Computed values

RuCoSi2 in P4/mmm, (110) surface, 8.1 Å film
functional: RPBE
workfunction: 4.47 eV

Y3Fe2 in P63/m
functional: PBE+rVV10L
calculated bandgap energy: 0.00 eV

ZrSiC2 in P3m1, Ta_Zr (site 1 of 2), substitution level 1/8
functional: GGA-PBE
remark: doubtful
net spin magnetisation per cell: 0.500 μB
largest local spin magnetic moment μ_spin: 0.062 μB

WCu2S2Se2 in Fmm2, isolated sheet, 1-layer-thick film
functional: PBE+D3(BJ)
energy of cleavage: 0.43 J/m^2

InS in R3m, isolated sheet, 2-layer
functional: DFT-LDA
CBM depth below vacuum: 4.99 eV

NbVAs2Br2, isolated sheet
functional: GGA-PBEsol
electronic density of states near the Fermi level (within about 0.4 eV): 0.685 states/eV per atom
electron spin polarization in an energy window around E_F: -9.08 %
largest local spin magnetic moment μ_spin: 0.602 μB

epsilon-MoO3
functional: r²SCAN+rVV10
calculated smallest valence-to-conduction band gap at the same k-point: 2.978 eV
observed: MoO3 (orthorhombic alpha-MoO3, Pnma): smallest direct gap 3.2 eV (nanostructure, diffuse reflectance spectroscopy)

high tridymite (SiO2)
functional: MACE-MPA-0+D3(BJ) (machine-learned potential)
heat of formation: -2.96 eV per atom
observed: SiO2 (α-quartz): formation enthalpy -910.7 kJ/mol (298 K, assessed for consistency with phase equilibria)

SnPtS4 in C2/m, sheet, 1 layer
functional: DFT-LDA
remark: doubtful: it includes the strain energy of another functional's geometry
heat of formation: -0.50 eV per atom

chalcopyrite SnZnP2, V_P^0, simulation box of 32 atoms
functional: GGA-PBEsol
avg. 1NN radial relaxation around the defect (+ outward, − inward): 0.048 angstrom
maximum change in position of a host atom: 0.449 angstrom

6H-SiC in P6_3mc, N_C (site 2 of 3), substitution level 1/24
functional: DFT-LDA
calculated widest gap in the density of states around E_F: 1.416 eV
calculated ε(lowest unoccupied) − ε(highest occupied): 0.000 eV
observed: undoped SiC (6H, P63mc): band gap 2.9 eV

ordered In0.5Ga0.25Al0.25Sb(010) surface in Cm, 4.5 Å thick
functional: GGA-PBE
surface energy σ: 0.33 J/m^2

AlBN2 in R3m, V_N^0 (next to 1 Al and 3 B), simulation box of 28 atoms
functional: GGA-PBEsol
calculated widest gap in the density of states around E_F: 1.865 eV
calculated ε(lowest unoccupied) − ε(highest occupied): 0.000 eV

rock salt InP, V_In^0, simulation box of 32 atoms
functional: GGA-PBEsol
electronic density of states near the Fermi level (within about 0.4 eV): 0.530 states/eV per atom

ordered Mg0.25Cd0.75O(010) surface in Amm2, 4.3 Å thick
functional: HSE
calculated bandgap energy: 0.00 eV

ordered AlSe0.5S0.5 in P6_3mc, isolated sheet, 2-layer
functional: HSE06@PBE
remark: doubtful
E_vac − E_VBM: 6.35 eV

ordered Sn0.5Ge0.25Si0.25O2 in Cmmm, V_Sn^0, simulation box of 24 atoms
functional: DFT-LDA
remark: doubtful: the moment doesn't fit the electron count, so bands are partly filled on this k-mesh
net spin magnetisation per cell: 3.638 μB
largest local spin magnetic moment μ_spin: 0.467 μB

NiAgCu2 in P3m1
functional: EAM (force field)
V/N: 13.3 Å³/atom

NaNCO(11-20) surface in R3m, 8.6 Å thick
functional: DFT-LDA
calculated smallest valence-to-conduction band gap at the same k-point: 4.496 eV

YScInN3 in P3m1
functional: PET-OMAD-S+D3(BJ) (machine-learned potential)
remark: without LO-TO splitting
maximum zone-center phonon frequency (no LO-TO splitting): 616 cm^-1

ordered Hf0.5Zr0.25Ti0.25S2 in P2/m, isolated sheet, 3-layer
functional: r²SCAN+D3(BJ)
energy of cleavage: 0.37 J/m^2

Mg3CaO8 in R-3
functional: HSE06@PBE
calculated widest gap in the density of states around E_F: 5.621 eV
calculated ε(lowest unoccupied) − ε(highest occupied): 5.621 eV

ordered Ge2.5Si0.5N4 in Pm
functional: HSE
calculated widest gap in the density of states around E_F: 4.099 eV
calculated ε(lowest unoccupied) − ε(highest occupied): 4.099 eV

δ-WN in P-6m2
functional: WC
electronic density of states near the Fermi level (within about 0.2 eV): 0.510 states/eV per atom
average Fermi velocity: 7.088 10⁵ m/s

Fe2PBr in P4mm, isolated sheet, 4-layer
functional: rev-vdW-DF2
electronic density of states near the Fermi level (within about 0.2 eV): 0.698 states/eV per atom
electron spin polarization in an energy window around E_F: -21.57 %
largest local spin magnetic moment μ_spin: 2.268 μB

zinc blende BP in F-43m
functional: r²SCAN+rVV10
V/N: 11.6 Å³/atom
observed: volume 11.68 Å³/atom (diffraction)

ordered Hf0.5Zr0.5O2 in P-4m2, V_Hf^0, 24-atom simulation cell, with respect to the elemental phases
functional: GGA-PBE
ΔE_f: 16.17 eV

ordered In0.25Ga0.5Al0.25P in Cm
functional: MACE-MPA-0 (machine-learned potential)
V/N: 22.3 Å³/atom

PbTi3, (0001)-oriented film, approx. thickness 10 Å, Sn instead of the outermost Pb
functional: WC
electronic density of states near the Fermi level (within about 0.2 eV): 1.312 states/eV per atom
electron spin polarization in an energy window around E_F: -2.61 %
largest local spin magnetic moment μ_spin: 0.371 μB

ordered AlAs0.8Sb0.2(11-20) surface in R3m, 6.1 Å thick
functional: GGA-PBEsol
surface energy σ: 0.77 J/m^2

ordered Hf0.5Zr0.5SiSe0.5S0.5 in Imm2
functional: PET-OMAD-S (machine-learned potential)
compression modulus: 123 GPa

ordered ZrS0.5Se1.5 in Cm, isolated sheet, 1-layer-thick film
functional: r²SCAN+D3(BJ)
heat of formation: -1.56 eV per atom